Calculated properties

cassiterite (SnO2)
functional: HSE
calculated smallest direct gap: 2.629 eV
expt.: band gap = 3.6 eV (n-type)

AgCuGe2 (P-3m1)
functional: GGA-PBEsol
lowest optical phonon at the zone centre (negative if imaginary): 84.23 cm⁻¹
resistivity from phonons at 300 K (in the basal plane): 14.25 μΩ cm
resistivity from phonons at 300 K (along c): 20.78 μΩ cm
electron-phonon coupling constant λ: 0.748
electrons' mean free path at 300 K: 6.031 nm

hexagonal diamond Si (P63/mmc), +1.5% biaxial strain in the (10-10) plane
functional: GGA-PBEsol
bulk modulus: 84 GPa
expt.: unstrained Si (diamond structure, Fd-3m): bulk modulus = 102 GPa (single crystal)

AlB2-type MgB2 (P6/mmm)
functional: PET-OMAD-S (machine-learned potential)
elastic constant C44: 67.89 GPa
highest zone-centre vibration of the computed cell: 775.5 cm⁻¹
Poisson's ratio (Hill average): 0.185
longitudinal speed of sound in a polycrystal: 10.84 km/s
transverse speed of sound in a polycrystal: 6.740 km/s
elastic Debye temperature: 1045 K
expt.: Poisson's ratio = 0.183 (ceramic, resonant ultrasound spectroscopy), Debye temperature = 750 K (AlB2 type, calorimetric, specific heat)

3C-SiC (F-43m), +1.8% shear strain between [001] and [110]
functional: GGA-PBE
hole mass (harmonic mean over directions): 0.515 m_e
expt.: unstrained SiC (3C, F-43m): hole mass = 0.45 m_e

hexagonal TaB2, -1% biaxial strain in the (11-20) plane
functional: WC
density of states within about 0.2 eV of the Fermi level: 0.312 states/eV per atom
mean Fermi velocity: 9.076 10⁵ m/s

AlSrSiH (P3m1), -1.5% biaxial strain in the (0001) plane
functional: PET-OMat-S (machine-learned potential)
energy relative to the unstrained cell: 4.277 meV/atom
mean in-plane stress, positive in tension: -2.459 GPa

Al3Pt2 (P-3m1)
functional: GGA-PBEsol
energy of formation: -1.00 eV per atom
expt.: formation enthalpy = -475 kJ/mol (quoted from the de Boer and Pretorius compilations)

Li2AuSn (F-43m), on the lattice of Li2CuSn
functional: r²SCAN
density of states within about 0.2 eV of the Fermi level: 0.223 states/eV per atom
mean Fermi velocity: 11.54 10⁵ m/s

PdK2F4 (P4/mmm)
functional: r²SCAN
energy of formation: -2.40 eV per atom

AlH3 (R-3c), +1.5% biaxial strain in the (0001) plane, other dimensions held
functional: GGA-PBEsol
mean distance to the nearest neighbour: 1.729 Å
shortest distance from Al to its first shell of neighbours: 1.729 Å
longest distance from Al to its first shell of neighbours: 1.729 Å

GaBPSb (P3m1)
functional: MACE-MPA-0 (machine-learned potential)
elastic constant C44: 33.12 GPa
Poisson's ratio (Hill average): 0.267
Vickers hardness (empirical estimate): 6.308 GPa
longitudinal speed of sound in a polycrystal: 5.201 km/s
transverse speed of sound in a polycrystal: 2.932 km/s
elastic Debye temperature: 358.2 K